| compound | symmetry | functional | volume [Å^3/atom] | lab value |
|---|---|---|---|---|
| Ni1 Ti2 W1 | #225 | r2SCAN | 15 | - |
| Fe1 Li3 O4 | #5 | r2SCAN+U | 8 | - |
| Na2IrC2 | P-3m1 | r2SCAN | 19 | - |
| geikielite (MgTiO$_3$) | #148 | r2SCAN+rVV10 | 10 | volume = 10.26 Å³/atom (diffraction) |
| TlOH | P21 | rev-vdW-DF2 | 17 | - |
| Cr3 Cs2 F10 Li1 | #2 | r2SCAN+U | 16 | - |
| Fe1 Ni1 S2 | #49 | r2SCAN+rVV10 | 17 | - |
| Mn2 Na1 P2 Rb1 | #129 | r2SCAN+rVV10 | 21 | - |
| Al1 Ca1 F5 | #62 | r2SCAN | 13 | Al1 Ca1 F5 (C2/c): volume = 13.09 Å³/atom (diffraction) |
| K1 Mn1 N2 | #62 | r2SCAN | 15 | - |
| Ca3 Ge2 Ni7 | #166 | r2SCAN | 15 | - |
| double perovskite Sr$_2$NiReO$_6$ | - | r2SCAN | 12 | volume = 12.17 Å³/atom (diffraction) |